DFT results

Compound	Space group	Case	Functional	Remark	Result	observed
ordered Mo0.5W0.5Te2	P-6m2, #187	-	rev-vdW-DF2	-	theoretical widest band gap in the vicinity of the Fermi level 0.743 eV; theoretical HOMO-LUMO energy gap ΔEHL 0.743 eV	-
ordered MoS0.25Se1.75	P3m1, #156	neutral Mo-site vacancy (V_Mo) (site 3 of 4), 36-atom cell, from the pure elements	MACE-MPA-0 (machine-learned potential)	doubtful: it includes the strain energy of another functional's geometry	E_form 3.76 eV	-
w-AlN	-	neutral Li interstitial (Li_i), 36-atom cell, Al-rich	LAK	doubtful: it includes the strain energy of another functional's geometry	E_form 4.89 eV	-
cubic perovskite CsHgCl3	-	-	PET-OMat-S (machine-learned potential)	-	average volume per atom 31.5 Å³ per atom	volume 32.20 Å³/atom (diffraction)
Ruddlesden-Popper Ba2PbO4	I4/mmm, #139	(001) surface, 20.1 Å film	revPBE+D3(BJ)	doubtful: it includes the strain energy of another functional's geometry	specific surface energy 0.79 J/m2	-
Bi2InSbTe6	Pm, #6	sheet, 1 layer	r2SCAN+D3(BJ)	-	cleavage energy 0.32 J/m2	-
ordered In0.5Ga0.5N	P-4m2, #115	neutral Ga-site vacancy (V_Ga), under -0.5% of biaxial strain in the (001) plane (on the ordered crystal's own axes), 32-atom cell	PBEsol	-	net spin magnetic moment per cell 2.987 μB; highest spin moment of any atom 0.417 μB	-
SrLaGaO4	I4mm, #107	-	HSE06@PBE	-	theoretical band-gap energy 5.24 eV	-